Crystal, Symmetry, Case, Theory, Result, observed
beryllium diboride, No. 164, -, DFT (r2SCAN), magnetic moment per atom 0.00 μB per atom, -
Ti12Co14Al33, R3m, -, DFT (r2SCAN), modulus of elasticity in shear 103 GPa; Young's modulus of elasticity 250 GPa, -
Cu2HfRb2Te4, No. 132, -, DFT (r2SCAN), E_form -0.86 eV atom⁻¹, -
AuInPdYb, No. 216, -, DFT (PBEsol), bulk modulus B0 101 GPa, -
Ag2I4Mg, No. 82, ion: Mn2+, "r²SCAN+U, scaled to measurement", Mn²⁺ emission energy (r2SCAN+U) 2.27 eV, -
Mg3Zn2O5, R-3m, -, hybrid DFT (HSE06), theoretical minimum direct energy gap 4.75 eV, -
FNa3Se, No. 127, -, hybrid DFT (HSE06), theoretical band gap Eg 3.29 eV, -
Li2SnTe3, No. 12, -, r²SCAN+rVV10, E_form -0.62 eV atom⁻¹, -
RhSbTe, No. 62, -, DFT (r2SCAN), theoretical band gap Eg 0.00 eV, -
InLiSe, No. 166, -, r²SCAN+rVV10, atomic volume 23.1 Å^3/atom, -
Be5CN2, I-4m2, -, DFT (r2SCAN), atomic volume 6.8 Å^3/atom, -
In3N6W4, No. 187, -, r²SCAN+rVV10, magnetic moment per atom 0.00 μB per atom, -
LuMnP, No. 62, -, DFT (r2SCAN), atomic volume 16.5 Å^3/atom, -
SrPtO3, Pbca, (001) surface, "DD-RSH-CAM, as a correction to r²SCAN", DD-RSH-CAM ionization potential 5.87 eV; electron affinity (EA) from the DD-RSH-CAM hybrid functional 0.79 eV, -
TaPd2, Cmcm, -, DFT (r2SCAN), E_form -0.44 eV atom⁻¹, -
Ge3Sc3Ti2, No. 193, -, DFT (PBEsol), magnetic moment per atom 0.00 μB per atom, -
L12 CoNi3, No. 221, -, DFT (r2SCAN), maximum local magnetic moment 2.08 μB; saturation magnetisation μ_0M_s 1.14 T; absolute DOS spin polarization at EF 80 %; ferromagnetic stabilization energy relative to the lowest competing magnetic order 70 meV per magnetic atom, "CoNi3 (alloy, Fm-3m): ordered moment = 1.9 μB (for Co, neutron diffuse scattering), saturation moment per atom = 0.9625 μB (magnetic induction)"
Mg26Se27Sn, No. 216, -, HSEsol, theoretical band gap Eg 1.65 eV, -
Al2As4Na2Sn, No. 113, -, r²SCAN+rVV10, theoretical density 4.04 g/cm³; energy relative to competing phases 75 meV/atom; cohesion energy 3.28 eV atom⁻¹, -
scheelite lanthanum orthoniobate, -, (0 0 1) slab, r²SCAN+rVV10, specific surface energy 0.99 J m⁻², -
SSe5, No. 1, -, hybrid DFT (HSE06), theoretical band gap Eg 2.10 eV, -
Al8CsMg4P3Te12, No. 82, -, DFT (r2SCAN), modulus of elasticity in shear 19 GPa; Young's modulus of elasticity 48 GPa, -
Mg8MnMo15O32, No. 2, -, r²SCAN+U, E_form -2.25 eV atom⁻¹, -
FGeN, No. 164, -, vdW-DF-cx, magnetic moment per atom 0.00 μB per atom, -